{"compound": "cubic K₃Sb", "method": "DFT-HSE06", "calculated E_g^dir [eV]": 1.853, "experiment": "band gap = 1.4 eV (cubic, p-type)"}
{"compound": "BiSbS₃", "space_group": "R3m", "system": "ultrathin sheet, 3 ML", "method": "HSE06@PBE", "calculated band gap E_g [eV]": 1.0}
{"compound": "Sr2HfTiO6", "space_group": "I4/m", "system": "(100) surface, 11.3 Å film", "method": "DFT-PBEsol", "remark": "doubtful: it includes the strain energy of another functional's geometry", "surface energy γ [J/m2]": 1.2}
{"compound": "HfGe₂SiO₈", "space_group": "Pmmm", "method": "MACE-MPA-0 (machine-learned potential)", "atomic volume [Å³/atom]": 10}
{"compound": "BaPbZr₂O₆", "space_group": "Amm2", "system": "neutral vacant O site (3-fold site), 30 atoms per supercell, pure elements as reference", "method": "DFT-PBE", "E_form [eV]": 5.0}
{"compound": "Cd₂SSe (112̄0)", "space_group": "R3m", "system": "8.4 Å thick film", "method": "PBE+D4", "conduction band minimum below the vacuum level [eV]": 4.2}
{"compound": "Sb₄SSe₃Te₂", "space_group": "P1", "system": "neutral Se on the Te site (site 2 of 2), 30 atoms per supercell, pure elements as reference", "method": "PET-OMAD-S+D3(BJ) (machine-learned potential)", "E_form [eV]": -0.2}
{"compound": "stishovite (SiO₂)", "system": "(100) surface, 14.7 Å thick film", "method": "AM05", "ionization potential (IP) [eV]": 8.4, "experiment": "SiO2 (amorphous): ionisation energy = 9.4 eV"}
{"compound": "Hf₂TiNiSi₄", "space_group": "Pm", "method": "DFT (LDA)", "remark": "doubtful: it includes the strain energy of another functional's geometry", "ΔE_f [eV atom⁻¹]": -0.6}
{"compound": "Sc₅AlN₆ (100)", "space_group": "C2/m", "system": "14.1 Å thick film", "method": "DFT-PBE", "surface energy γ [J/m2]": 2.6}
{"compound": "HfNb₂C₃", "space_group": "Immm", "method": "PET-OMat-S (machine-learned potential)", "bulk modulus K [GPa]": 268}
{"compound": "IrPdGe₂ (010)", "space_group": "Pmc2₁", "system": "18.6 Å thick film", "method": "DFT-r2SCAN", "surface energy γ [J/m2]": 1.6}
{"compound": "OsSbS (001)", "space_group": "P2₁/c", "system": "11.6 Å thick film", "method": "PET-OMAD-S (machine-learned potential)", "surface energy γ [J/m2]": 1.3}
{"compound": "γ-CuBr (110)", "system": "12.1 Å thick film", "method": "DFT-PBE", "surface energy γ [J/m2]": -0.1}
{"compound": "TaWMo", "space_group": "I4mm", "method": "DFT-PBEsol", "atomic volume [Å³/atom]": 16}
{"compound": "1T-HfSe2", "space_group": "P-3m1", "method": "PBE+D3(BJ)", "atomic volume [Å³/atom]": 24}
{"compound": "Fe₃Ni₄", "space_group": "R3̄m", "method": "DFT-r2SCAN", "electronic DOS in a window of about ±0.4 eV centered on the Fermi energy [states/eV per atom]": 0.815, "spin polarisation near the Fermi level [%]": -67.16, "maximum atom-resolved spin moment [μB]": 2.850}
{"compound": "CoNi2Cu2", "space_group": "I4/mmm", "method": "MACE-MPA-0 (machine-learned potential)", "modulus of rigidity (Hill average) [GPa]": 86.96, "isotropic Young's modulus in the Voigt–Reuss–Hill (VRH) scheme [GPa]": 225.7, "C11 [GPa]": 322.8, "C12 [GPa]": 84.58, "C13 [GPa]": 146.2, "C33 [GPa]": 274.6}
{"compound": "Na2CuAgCo4O8", "space_group": "P-1", "method": "rSCAN", "calculated band gap E_g [eV]": 0.9}
{"compound": "rocksalt LaS", "space_group": "Fm3̄m", "method": "DFT-PBEsol", "atomic volume [Å³/atom]": 24, "experiment": "volume = 24.24 Å³/atom (diffraction)"}
{"compound": "GeSi₄", "space_group": "Cm", "system": "neutral vacant Si site (site 7 of 8), 30-site supercell, μ_Si at the Si-rich limit", "method": "DFT-PBE", "E_form [eV]": 3.6}
{"compound": "InGa₄Sb₅ (112̄0)", "space_group": "R3m", "system": "8.8 Å thick film", "method": "DFT-PBEsol", "calculated band gap E_g [eV]": 0.5}
{"compound": "ScGe₂SbSe₅", "space_group": "P3m1", "system": "ultrathin sheet, 2 ML", "method": "DFT-r2SCAN", "remark": "doubtful", "workfunction [eV]": 6.5}
{"compound": "YNbO₄ (100)", "space_group": "P2₁", "system": "5.2 Å thick film", "method": "MACE-MPA-0 (machine-learned potential)", "surface energy γ [J/m2]": 0.8}
{"compound": "Al₃GaF₁₂", "space_group": "Im3̄m", "method": "PBE+D3(BJ)", "effective mass of electrons [m0]": 0.62}
{"compound": "IrNiGe₂ (100)", "space_group": "Pmn2₁", "system": "5.4 Å thick film", "method": "DFT (LDA)", "electronic DOS in a window of about ±0.2 eV centered on the Fermi energy [states/eV per atom]": 0.508}
{"compound": "PbSe", "space_group": "Cmcm", "system": "sheet, 4 layers", "method": "DFT (LDA)", "calculated band gap E_g [eV]": 0.8, "experiment": "bulk PbSe (NaCl type, Fm-3m): band gap = 0.26 eV (at L)"}
{"compound": "ZrTiSi₄ (010)", "space_group": "Amm2", "system": "3.6 Å thick film", "method": "DFT-PBE", "workfunction [eV]": 4.5}
{"compound": "WMoS2Se2", "space_group": "Pm", "method": "r2SCAN+D3(BJ)", "ΔE_f [eV atom⁻¹]": -0.9}
{"compound": "ZnIn₂", "space_group": "I4/mcm", "method": "DFT-r2SCAN", "electronic DOS in a window of about ±0.2 eV centered on the Fermi energy [states/eV per atom]": 0.366}
{"compound": "A15 Mo3Os", "space_group": "Pm-3n", "system": "neutral Os-on-Mo antisite, 32-atom cell, Mo-rich", "method": "SevenNet-0 (machine-learned potential)", "E_form [eV]": 0.9}
{"compound": "Ga₆P₃SbAs₂", "space_group": "Pm", "method": "DFT (LDA)", "remark": "doubtful: it includes the strain energy of another functional's geometry", "ΔE_f [eV atom⁻¹]": -0.3}